formula & space group & method & result & expt. \\
\hline
CdZnSe2 & Cm & r2SCAN+rVV10 shifted to the HSE06 gap & static refractive index n(0) 2.49; optical dielectric constant 6.19; RI at 589 nm 2.76; birefringence in the long-wavelength limit 0.020; birefringence (λ = 589 nm) 0.058; direct absorption onset at α = 1 μm⁻¹ 1.92 eV & - \\
monoclinic Sc$_{2}$Na$_{3}$SbS$_{6}$ & C2/m & r2SCAN shifted to the HSE06 gap & static refractive index n(0) 2.55; optical dielectric constant 6.50; RI at 589 nm 2.78; birefringence in the long-wavelength limit 0.281; birefringence (λ = 589 nm) 0.417; constringence 7.2 & - \\
triclinic Cu$_{3}$OF$_{5}$ & P$\bar{1}$ & r2SCAN shifted to the HSE06 gap & static refractive index n(0) 2.66; optical dielectric constant 7.06; RI at 589 nm 2.92; birefringence in the long-wavelength limit 0.432; birefringence (λ = 589 nm) 1.397; direct absorption onset at α = 1 μm⁻¹ 1.49 eV & - \\
monoclinic C$_{12}$H$_{10}$O$_{2}$PbS$_{2}$ & P2$_{1}$/c & r2SCAN+rVV10 shifted to the HSE06 gap & static refractive index n(0) 2.15; optical dielectric constant 4.63; RI at 589 nm 2.32; birefringence in the long-wavelength limit 0.302; birefringence (λ = 589 nm) 0.354; direct absorption onset at α = 1 μm⁻¹ 2.36 eV & - \\
FNbO3Zn & C2/m, #12 & r2SCAN shifted to the HSE06 gap & static refractive index n(0) 1.89; optical dielectric constant 3.58; RI at 589 nm 1.93; birefringence in the long-wavelength limit 0.140; birefringence (λ = 589 nm) 0.148; constringence 35 & - \\
cubic USrF$_{6}$ & Fm$\bar{3}$m & r2SCAN+U shifted to the HSE06 gap & static refractive index n(0) 1.37; optical dielectric constant 1.88; RI at 589 nm 1.38; constringence 69; direct absorption onset at α = 1 μm⁻¹ 6.78 eV; calculated onset–gap separation (E$_{onset}$ − E$_{gap}$) 3.15 eV & - \\
tetragonal WZn$_{2}$MgN$_{4}$ & I$\bar{4}$2m & r2SCAN shifted to the HSE06 gap & static refractive index n(0) 2.39; optical dielectric constant 5.70; RI at 589 nm 2.48; birefringence in the long-wavelength limit 0.093; birefringence (λ = 589 nm) 0.112; constringence 20 & - \\
triclinic LiBr$_{7}$ & P$\bar{1}$ & r2SCAN+rVV10 shifted to the HSE06 gap & static refractive index n(0) 2.47; optical dielectric constant 6.08; RI at 589 nm 2.88; birefringence in the long-wavelength limit 1.291; birefringence (λ = 589 nm) 1.852; direct absorption onset at α = 1 μm⁻¹ 2.55 eV & - \\
monoclinic WYCa$_{2}$O$_{6}$ & P2$_{1}$/c & r2SCAN+U shifted to the HSE06 gap & static refractive index n(0) 2.12; optical dielectric constant 4.51; RI at 589 nm 1.93; birefringence in the long-wavelength limit 0.048; birefringence (λ = 589 nm) 0.220; direct absorption onset at α = 1 μm⁻¹ 1.70 eV & - \\
high-temperature clinoenstatite (MgSiO3) & C2/c & r2SCAN shifted to the HSE06 gap & static refractive index n(0) 1.61; optical dielectric constant 2.59; RI at 589 nm 1.62; birefringence in the long-wavelength limit 0.016; birefringence (λ = 589 nm) 0.016; constringence 80 & MgSiO3 (Pbca): electronic permittivity = 2.76 (along a, 60 K, polarised infrared reflectance); MgSiO3 (clinoenstatite): refractive index = 1.66 (at 589 nm, single value); MgSiO3 (enstatite, Pbca): size of the birefringence = 0.01 (at 589 nm) \\
rhombohedral C$_{8}$H$_{10}$CuNS & R3 & r2SCAN+rVV10 shifted to the HSE06 gap & static refractive index n(0) 1.83; optical dielectric constant 3.36; RI at 589 nm 1.89; birefringence in the long-wavelength limit 0.045; birefringence (λ = 589 nm) 0.054; constringence 20 & - \\
orthorhombic In$_{3}$PTe$_{3}$ & Pmn2$_{1}$ & r2SCAN+rVV10 shifted to the HSE06 gap & static refractive index n(0) 3.09; optical dielectric constant 9.56; RI at 589 nm 3.65; birefringence in the long-wavelength limit 0.078; birefringence (λ = 589 nm) 0.331; direct absorption onset at α = 1 μm⁻¹ 1.35 eV & - \\
tetragonal Pd$_{2}$SeBr$_{2}$ & I4$_{1}$/amd & r2SCAN+rVV10 shifted to the HSE06 gap & static refractive index n(0) 2.46; optical dielectric constant 6.05; RI at 589 nm 3.42; birefringence in the long-wavelength limit 0.473; birefringence (λ = 589 nm) 1.747; direct absorption onset at α = 1 μm⁻¹ 2.07 eV & - \\
orthorhombic SnKCsO$_{3}$ & Cmcm & r2SCAN shifted to the HSE06 gap & static refractive index n(0) 1.75; optical dielectric constant 3.06; RI at 589 nm 1.78; birefringence in the long-wavelength limit 0.049; birefringence (λ = 589 nm) 0.054; constringence 33 & - \\
orthorhombic Bi$_{4}$Se$_{3}$S$_{3}$ & Pmc2$_{1}$ & r2SCAN shifted to the HSE06 gap+SOC & static refractive index n(0) 3.93; optical dielectric constant 15.4; RI at 589 nm 5.07; birefringence in the long-wavelength limit 0.432; birefringence (λ = 589 nm) 0.632; direct absorption onset at α = 1 μm⁻¹ 1.27 eV & - \\
triclinic K$_{2}$Np$_{3}$O$_{14}$Se$_{2}$ & P$\bar{1}$ & r2SCAN shifted to the HSE06 gap & static refractive index n(0) 1.84; optical dielectric constant 3.37; RI at 589 nm 1.88; birefringence in the long-wavelength limit 0.101; birefringence (λ = 589 nm) 0.111; constringence 25 & - \\
BiMoF6 & R-3 & r2SCAN+U shifted to the HSE06 gap & static refractive index n(0) 1.69; optical dielectric constant 2.85; RI at 589 nm 1.72; birefringence in the long-wavelength limit 0.023; birefringence (λ = 589 nm) 0.025; constringence 28 & - \\
monoclinic C$_{6}$H$_{3}$ClF$_{3}$NO & P2$_{1}$/c & r2SCAN+rVV10 shifted to the HSE06 gap & static refractive index n(0) 1.72; optical dielectric constant 2.94; RI at 589 nm 1.76; birefringence in the long-wavelength limit 0.379; birefringence (λ = 589 nm) 0.439; constringence 19 & - \\
monoclinic PdFeLi$_{4}$O$_{6}$ & C2 & r2SCAN+U shifted to the HSE06 gap & static refractive index n(0) 2.58; optical dielectric constant 6.65; RI at 589 nm 2.60; birefringence in the long-wavelength limit 0.215; birefringence (λ = 589 nm) 0.729; direct absorption onset at α = 1 μm⁻¹ 1.44 eV & - \\
monoclinic C$_{36}$H$_{36}$N$_{2}$O$_{3}$Zn & C2 & r2SCAN+rVV10 shifted to the HSE06 gap & static refractive index n(0) 1.86; optical dielectric constant 3.48; RI at 589 nm 2.03; birefringence in the long-wavelength limit 0.471; birefringence (λ = 589 nm) 0.638; direct absorption onset at α = 1 μm⁻¹ 2.68 eV & - \\
monoclinic OsAg$_{3}$Br$_{2}$Cl$_{6}$ & C2/m & r2SCAN+rVV10 shifted to the HSE06 gap & static refractive index n(0) 3.53; optical dielectric constant 12.5; RI at 589 nm 1.86; birefringence in the long-wavelength limit 1.399; birefringence (λ = 589 nm) 1.282; direct absorption onset at α = 1 μm⁻¹ 0.70 eV & - \\
triclinic C$_{16}$H$_{26}$NiO$_{2}$S$_{4}$ & P$\bar{1}$ & r2SCAN+rVV10 shifted to the HSE06 gap & static refractive index n(0) 1.76; optical dielectric constant 3.09; RI at 589 nm 1.80; birefringence in the long-wavelength limit 0.251; birefringence (λ = 589 nm) 0.291; constringence 24 & - \\
TmScO2Te & P21/m & r2SCAN shifted to the HSE06 gap & static refractive index n(0) 2.44; optical dielectric constant 5.96; RI at 589 nm 2.59; birefringence in the long-wavelength limit 0.155; birefringence (λ = 589 nm) 0.203; direct absorption onset at α = 1 μm⁻¹ 3.21 eV & - \\
monoclinic PbOsP$_{2}$O$_{8}$ & C2/m & r2SCAN shifted to the HSE06 gap & static refractive index n(0) 1.96; optical dielectric constant 3.83; RI at 589 nm 2.19; birefringence in the long-wavelength limit 0.065; birefringence (λ = 589 nm) 0.349; direct absorption onset at α = 1 μm⁻¹ 2.13 eV & - \\